Simulation summary

| Crystal | Space group | System | Theory | Remark | Result | experiment |
|---|---|---|---|---|---|---|
| YScAlN3 | P3m1 | - | PET-MAD-S 1.6 (machine-learned potential) | - | Hill shear modulus 121.9 GPa; Hill Young's modulus EH 300.8 GPa; c11 356.7 GPa; c12 124.2 GPa; c13 78.63 GPa; c33 422.7 GPa | - |
| As₂Te₃ (arsenic telluride) | C2/m | - | PBE+D4 | - | Hill shear modulus 25.20 GPa; Hill Young's modulus EH 61.00 GPa; VRH Poisson's ratio 0.210 | - |
| SrCdO2 | P4/mmm | - | CHGNet 0.3.0 (machine-learned potential) | - | Hill shear modulus 27.63 GPa; Hill Young's modulus EH 75.26 GPa; c11 195.4 GPa; c12 134.5 GPa; c13 31.08 GPa; c33 112.8 GPa | - |
| AuCu3-type YIn₃ | Pm-3m | - | SevenNet-0 (machine-learned potential) | - | Hill shear modulus 11.58 GPa; Hill Young's modulus EH 32.36 GPa; c11 63.28 GPa; c12 46.88 GPa; c44 14.59 GPa; VRH Poisson's ratio 0.397 | - |
| RbAu (rubidium auride) | Pm-3m | at the lattice parameters of CsAu | PET-OMat-S (machine-learned potential) | - | Hill shear modulus 4.66 GPa; Hill Young's modulus EH 11.25 GPa; c11 16.35 GPa; c12 1.47 GPa; c44 3.37 GPa; VRH Poisson's ratio 0.208 | - |
| HfGe₄SiN₈ | R3m | - | PET-OMAD-S (machine-learned potential) | - | Hill shear modulus 125.9 GPa; Hill Young's modulus EH 321.6 GPa; c11 442.4 GPa; c12 167.6 GPa; c13 111.7 GPa; c33 496.9 GPa | - |
| ordered CdS₀.₈Se₀.₂ | Cm | - | Stillinger-Weber (force field) | - | Hill shear modulus 39.25 GPa; Hill Young's modulus EH 96.52 GPa; VRH Poisson's ratio 0.230; polycrystalline P-wave velocity 4.714 km/s; polycrystalline shear wave velocity 2.793 km/s; elastic Debye temperature θD 313.4 K | - |
| Hg6SSe5 | P3m1 | on the lattice of Cd6SSe5 | PBEsol | doubtful | Hill shear modulus 11.82 GPa; Hill Young's modulus EH 33.26 GPa; c11 75.18 GPa; c12 56.36 GPa; c13 45.29 GPa; c33 89.40 GPa | - |
| InGa₃As₂Sb₂ | Pm | - | SevenNet-0 (machine-learned potential) | - | Hill shear modulus 17.02 GPa; Hill Young's modulus EH 45.01 GPa; VRH Poisson's ratio 0.322; Vickers hardness HV from an empirical formula 2.570 GPa; polycrystalline P-wave velocity 3.513 km/s; polycrystalline shear wave velocity 1.799 km/s | - |
| delta-hafnium nitride | - | - | PET-OMat-S (machine-learned potential) | - | Hill shear modulus 135.6 GPa; Hill Young's modulus EH 345.4 GPa; c11 522.8 GPa; c12 120.7 GPa; c44 103.6 GPa; VRH Poisson's ratio 0.274 | shear modulus = 202 GPa (cubic), Young's modulus = 420 GPa (ceramic, 298 K, stoichiometric, porosity unknown), C11 = 679 GPa (295 K, neutron scattering), C12 = 119 GPa (rock salt), C44 = 150 GPa (rock salt), Poisson's ratio = 0.28 (sound velocity) |
| beta-calcium digermanide | - | - | PBE | - | Hill shear modulus 31.84 GPa; Hill Young's modulus EH 78.71 GPa; c11 95.55 GPa; c12 31.61 GPa; c13 29.67 GPa; c33 76.87 GPa | - |
| ordered InP₀.₅Sb₀.₅ | P-4m2 | - | PBEsol | doubtful | Hill shear modulus 22.65 GPa; Hill Young's modulus EH 59.38 GPa; c11 83.73 GPa; c12 31.82 GPa; c13 40.90 GPa; c33 75.73 GPa | - |